First-principles data

When rhombohedral Sb [#166] is calculated with RPBE, the isotropic shear modulus is 17.9 GPa, the effective isotropic Young modulus Y is 43.5 GPa, the isotropic Poisson's ratio is 0.216, the second-order elastic constant C11 is 78.0 GPa, the second-order elastic constant C12 is 21.5 GPa and the second-order elastic constant C13 is 15.2 GPa. In experiments on it, the shear modulus is 19.61 GPa (polycrystal, 298 K), the Young's modulus is 77.9 GPa (298 K), the Poisson's ratio is 0.33 (rhombohedral, polycrystal, derived from measured elastic moduli), the C11 is 101.3 GPa (single crystal, 295 K), the C12 is 34.5 GPa (single crystal, 295 K) and the C13 is 26.4 GPa (single crystal, 298 K).
We ran revPBE on Heusler Co2FeGe and found that its magnetic moment per atom is 1.44 μ_B/atom. Measurements on it find a saturation moment per atom of 1.43 μB (L2_1).
We ran AM05 on Pd2HfGa [Fm-3m] and found that its magnetic moment per atom is 0.00 μ_B/atom.
We ran r2SCAN on beryl (Be3Al2Si6O18) and found that its static dielectric constant is 5.3. Experimentally, it has a static permittivity of 6.75 (beryl).
When B2 TlBr is calculated with BLYP, the ΔHf is -0.91 eV per atom. As measured, TlBr (Pm-3m) has a formation enthalpy of -41.4 kcal/mol (single crystal, 298 K).
When C49 ZrSi2 is calculated with LAK, the unit cell dimension a is 3.706 Å, the length of lattice vector b is 15.066 Å and the c is 3.669 Å. In experiments on it, a = 3.697, b = 14.74, c = 3.666 Å (powder, Debye-Scherrer X-ray diffraction, on the paper's own axes).
We ran PET-OMATPES (a learned potential that was trained on r²SCAN), at its own relaxed structure and not DFT's on CoBr2 [P-3m1] and found that its atomic volume is 25.9 Å3/atom.
When YVO4 [I41/amd] is calculated with r²SCANh, the calculated band gap is 4.26 eV. As measured, it has a band gap of 3.5 eV (host of activated phosphor).
When YNiC2 [Amm2] is calculated with LAK, the unit cell dimension a is 3.646 Å, the length of lattice vector b is 4.518 Å and the c is 6.067 Å. Measurements on YNiC2 (Amm2) find a = 3.572, b = 4.507, c = 6.032 Å (single crystal, 320 K, single-crystal X-ray diffraction, on the paper's own axes).
When YAG (Y3Al5O12) is calculated with HSEsol, the Debye temp. is 753 K. In the lab, it shows a Debye temperature of 747 K (garnet, from elastic constants).
We ran rVV10 on antimonselite (Sb2Se3) and found that its longitudinal sound velocity is 2.74 km/s, its transverse sound velocity vt is 1.38 km/s and its Debye temp. is 144 K. As measured, it has a Debye temperature of 240 K (orthorhombic).
We ran vdW-DF2 on monoclinic CrS and found that its ΔHf is -0.60 eV per atom. In the lab, CrS (C2/c) shows a formation enthalpy of -155.6 kJ/mol (monoclinic, 298 K).